Measurements on AlSb (F-43m) find a smallest direct gap of 2.39 eV (zincblende, 0 K).
Task: estimate the GGA-PBEsol result for AlSb (F-43m).
Answer: computed E_g (direct) 1.447 eV

Q: What does GGA-PBEsol give for NaCl-type LaS (at 2 GPa)?
A: The λ_e-ph is 0.337 and the mean free path of electrons at 300 K is 8.605 nm.

Q: What does PET-OMAD-S (machine-learned potential) give for defect chalcopyrite Al2ZnTe4?
A: The arithmetic mean of the Voigt and Reuss shear moduli is 20.31 GPa, the aggregate Young's modulus Y (VRH) is 50.42 GPa, the C11 is 49.05 GPa, the C12 is 21.80 GPa, the C13 is 24.97 GPa and the C33 is 50.97 GPa.

Q: What does GGA-PBE give for Ca2SrNSb (P4/mmm, tetragonal)?
A: The Debye temperature derived from elastic moduli is 372.2 K.

In experiments on unstrained Ge (Fd-3m), the volume is 22.63 Å³/atom (diffraction).
Q: What does LAK give for Ge (+0.75% biaxial strain in the (001) plane)?
A: The atomic volume is 25 Å³/atom.

Task: estimate the DFT-LDA result for shandite-type Sn2Ni3S2 (+2.4% uniaxial strain along [0001], other dimensions held).
Answer: density of states within about 0.2 eV of the Fermi energy 0.547 states/eV per atom, E_strain 5.229 meV atom⁻¹ and σ_uniaxial (tensile > 0) 4.062 GPa

As measured, Rh3Ta (Pm-3m) has a = 3.86 Å.
Q: What does GGA-PBEsol give for L12 Rh3Ta?
A: The theoretical density is 14.29 g/cc, the mean nearest-neighbor separation is 2.720 Å, the unit-cell parameter a is 3.846 Å and the Rh-site bond length averaged over the 12 nearest neighbours is 2.720 Å.

Q: What does GW (G₀W₀@PBE) give for ZnBeS2 (P3m1, trigonal) (+3% uniaxial strain along [0001])?
A: The computed energy band gap is 4.2 eV.

As measured, InN (P63mc) has a volume of 15.39 Å³/atom (diffraction).
Q: What does GGA-PBEsol give for wurtzite InN (P63mc)?
A: The atomic volume is 15 Å³/atom.

Task: estimate the GGA-PBEsol result for TiSiC2 (P-4m2).
Answer: C33 306.7 GPa, C44 64.81 GPa, Poisson's ratio (Voigt–Reuss–Hill average) 0.332, speed of sound (longitudinal, polycrystalline) 8.979 km s⁻¹, isotropic aggregate V_S 4.499 km s⁻¹ and Debye temperature derived from elastic moduli 663.7 K

Experimentally, PtIn2 (Fm-3m) has a volume of 21.48 Å³/atom (diffraction).
Task: estimate the r²SCAN result for PtIn2 (Fm-3m).
Answer: atomic volume 22 Å³/atom

Experiment gives CdTe (F-43m) an electron mass of 0.096 m_e (298 K, density-of-states).
Q: What does GGA-PBEsol give for zinc-blende CdTe (F-43m)?
A: The electron band mass is 0.05 m0.